Simulation summary

- tetragonal Sc<sub>10</sub>SnSiSe<sub>8</sub> [P4/m]: OFR2 (remark: doubtful: it includes the strain energy of another functional's geometry) enthalpy of mixing ΔH<sub>mix</sub> from the I4/m end members Sc<sub>5</sub>SnSe<sub>4</sub> and Sc<sub>5</sub>SiSe<sub>4</sub> 0.614 meV/atom
- rhombohedral Rh<sub>4</sub>Cu(10-11) slab [R-3m], 4.6 Å thick film: GGA-PBEsol density of states within about 0.2 eV of the Fermi energy 1.601 states/eV per atom
- Heusler Co<sub>2</sub>MnGa [Fm-3m], As<sub>Mn</sub> center, 25% As doping: DFT-LDA density of states within about 0.4 eV of the Fermi energy 0.668 states/eV per atom, spin polarisation near the Fermi level 49.36 %, net spin magnetisation per cell 14.29 μ_B, highest spin moment of any atom 2.730 μ_B
- InGaAlSb3 [Cm]: TASK calculated maximum bandgap in the neighbourhood of the Fermi energy 1.125 eV, calculated gap between the highest occupied and lowest unoccupied levels 1.125 eV
- BaScAs [P4/nmm], (101) surface, 11.9 Å film: optB88-vdW density of states within about 0.2 eV of the Fermi energy 1.136 states/eV per atom
- CaRuRhC2 [I-4m2]: PET-OMAD-S (machine-learned potential) (remark: without LO-TO splitting) highest phonon wavenumber at q = 0 (without LO–TO splitting) 568 cm^-1
- ilmenite-type calcium stannate, Pb<sub>Sn</sub> center, 1-in-8 replacement: vdW-DF3-opt2 calculated maximum bandgap in the neighbourhood of the Fermi energy 2.466 eV, calculated gap between the highest occupied and lowest unoccupied levels 2.466 eV [experimental value: undoped CaSnO3 (R-3): band gap = 4.4 eV (powder, optical absorption)]
- monoclinic La<sub>4</sub>Ru<sub>4</sub>AlGa [C2]: MACE-MPA-0 (machine-learned potential) B<sub>0</sub> 86 GPa